DFT results

compound  space group  measured  method  remark  mean atomic volume [Å³ per atom]
ordered In0.5Ga2.5Sb1.5As0.5Bi  Pmm2  -  r2SCAN  -  29.8
V4Co4Si3Ge  P-43m  -  SevenNet-l3i5 (machine-learned potential)  -  13.6
YScAu2Ga2  P-3m1  -  r2SCAN  -  19.6
rhombohedral BaBiO3  -  volume 16.58 Å³/atom (diffraction)  SevenNet-0 (machine-learned potential)  -  17.2
Ba3Au3Ag2  Cmcm  -  r2SCAN+D3(BJ)-ATM  -  28.9
InS  R-3m  InS (Pnnm): volume 23.29 Å³/atom (diffraction)  r2SCAN+D3(BJ)-ATM+SOC  -  26.6
RbAlS2  Ama2  -  r2SCAN  -  31.8
Y2AlFeI2  Cm  -  rev-vdW-DF2  -  27.7
Rb2K2HClBr2  P2/m  -  r2SCAN  -  34.9
ScAgSnS4  Imma  -  MACE-MPA-0+D3(BJ) (machine-learned potential)  -  21.7
Li5AgCu  Imm2  -  r2SCAN  -  15.8
Mn2FeNi  Cm  -  MEAM (force field)  -  11.9
ordered Cd0.8Zn0.2Se  I-4  -  Stillinger-Weber (force field)  -  26.6
Ca2LaGa6  P6/mmm  -  r2SCAN  -  23.3
DyCuOSe  P4/nmm  -  PBEsol  not the ground state  15.8
MnRhPtAl  F-43m  -  r2SCAN  -  14.1
Li3AcAsP  C2/m  -  r2SCAN  -  19.8
MoMnAs  F-43m  -  r2SCAN  -  14.7
ordered MoS0.5Se0.5Te  Cm  -  rVV10  -  23.2
Mg2SiO4  P-3m1  Mg2SiO4 (Pnma): volume 10.37 Å³/atom (298 K, diffraction)  LDA  -  10.1
RuCo2Ni2RhAl6  Pmm2  -  PBEsol  -  12.1
YCo2B2C  I4/mmm  -  r2SCAN  -  10.6
BaPdLiZn  R3m  -  r2SCAN  -  24.5
Y2OsNiSi3Ge  Pm  -  PET-OMat-S (machine-learned potential)  -  17.7